DFT results

Compound & Symmetry & Case & expt. & Theory & Remark & Result \\
\hline
AlBe2PN4 & Pmn21, #31 & - & - & hybrid DFT (HSE06) & - & calculated Eg 6.50 eV \\
Ta3Nb3Sn2 & R32 & spin-orbit: if heavy & - & Eliashberg theory (on r2SCAN's linear response, with PBEsol's spin-orbit correction) & - & ξ0 (clean limit, r2SCAN + any SOC correction) 3 nm; superconducting gap variation across the Fermi surface (r2SCAN, SOC-corrected where applicable) 24 %; λ × mean-squared phonon energy from r2SCAN (SOC correction included, if any) 447 meV² \\
Cs2Te & P42/mnm & - & Cs2Te (Pnma): band gap = 3.3 eV & hybrid DFT (HSE06) & - & calculated Eg 1.92 eV \\
Cu2MgSi2 & I4/mmm, #139 & - & - & DFT (PBEsol) & - & E_f -0.12 eV atom⁻¹ \\
PdSeS & P212121 & temperature: 300, bands: hse06, carriers: electrons, doping: 19 & - & perturbation theory (r2SCAN) & - & high-frequency dielectric constant ε∞ used in the AMSET calculation 13.2 \\
Al4Pt & C2/m, #12 & - & - & DFT (r2SCAN) & - & mean atomic volume 16.9 Å³/atom \\
TiMgO2F2 & Pc, #7 & - & - & r2SCANh & - & E_f -3.48 eV atom⁻¹ \\
zinc-blende germanium carbide & - & - & - & DFT (r2SCAN) & - & net magnetization 0.00 μB/atom \\
Ag7Mg & Fm-3m, #225 & - & - & the RPA on formation and cohesion (on r2SCAN's orbitals) & - & random-phase-approximation (RPA) formation energy -0.05 eV atom⁻¹; atomisation energy per atom within the random phase approximation (RPA) 2.62 eV atom⁻¹ \\
W2TaSi6 & C222, #21 & - & - & r2SCAN, with independent particles & - & imaginary part of the film's refractive index at 365 nm 2.34; real part of the film's complex refractive index at 365 nm 3.97 \\
Li2Cu6Ti3GeO12 & P-1 & - & - & r2SCAN+U & - & net magnetization 0.00 μB/atom \\
LaPrB2O6 & P21/m, #11 & - & - & hybrid DFT (HSE06) & 4f moments left out & net magnetization 0.00 μB/atom \\
Tc4VTi & P4/mmm, #123 & spin-orbit: if heavy & - & isotropic Eliashberg theory in r2SCAN & - & r2SCAN superconducting transition temperature from isotropic Eliashberg theory including any spin-orbit correction 1.9 K \\
Ga2Ti6O & Fm-3m, #225 & - & - & DFT (r2SCAN) & - & lattice contribution to the thermal conductivity along a at 300 K (Boltzmann transport, r2SCAN functional) 12.88 W/mK; κ_lat,b (300 K, BTE, r2SCAN) 12.88 W/mK; c-axis lattice thermal conductivity at 300 K from the Boltzmann transport equation with r2SCAN 12.88 W/mK; phonon MFP at 50% of cumulative κL at 300 K from the Boltzmann transport equation with r2SCAN 24.2 nm; r2SCAN-BTE orientationally averaged lattice thermal conductivity at 300 K in the isotopically pure limit 13.34 W/mK; proportion of heat-carrying phonon scattering due to four-phonon interactions in an r2SCAN BTE calculation at 300 K 4.8 % \\
Ti8C3N2 & C2/m, #12 & - & - & DFT (r2SCAN) & - & shear modulus 117 GPa; modulus of elasticity in tension 288 GPa \\
tetragonal barium peroxide & I4/mmm, #139 & - & - & r2SCAN with the gap of HSE06, with independent particles & - & imaginary part of the film's refractive index at 193 nm 0.05; real part of the film's complex refractive index at 193 nm 2.12 \\
wurtzite lithium fluoride & - & - & LiF (Fm-3m): volume = 8.17 Å³/atom (diffraction) & DFT (r2SCAN) & - & mean atomic volume 9.8 Å³/atom \\
ordered Ba0.5Sr0.5AgO2(103) & P4/mmm, #123 & - & - & DFT (r2SCAN) & - & work function Φ 3.79 eV \\
HfGeSi & Cmcm, #63 & - & - & r2SCAN+rVV10 & - & density 9.15 g/cm³; energy relative to the most stable decomposition products 44 meV atom⁻¹; cohesion energy 5.73 eV atom⁻¹; DOS at the Fermi level 0.23 per eV per atom \\
rhombohedral nickel trifluoride & R-3c, #167 & - & - & r2SCAN, for the best-conducting or the mean polarisation & - & energy of the lowest-lying plasmon mode for the most conducting or the mean polarization 1.68 eV \\
HfLaN2 & R-3m, #166 & - & - & DFT (r2SCAN) & - & mean atomic volume 14.3 Å³/atom \\
BiTi3 & Pm-3n, #223 & - & - & DFT (r2SCAN) & - & max. atomic moment 0.62 μ_B; spontaneous magnetization 0.41 T; abs(P(EF)) 2 %; ferromagnetic stabilization energy relative to the lowest competing magnetic order 16 meV per magnetic atom \\
W3Ni2Cs2O12 & C2/c, #15 & - & - & r2SCAN+U & - & density 5.54 g/cm³; energy relative to the most stable decomposition products 123 meV atom⁻¹ \\
VCsF3 & Pm-3m, #221 & - & - & hybrid DFT (HSE06) & - & calculated Eg 4.90 eV \\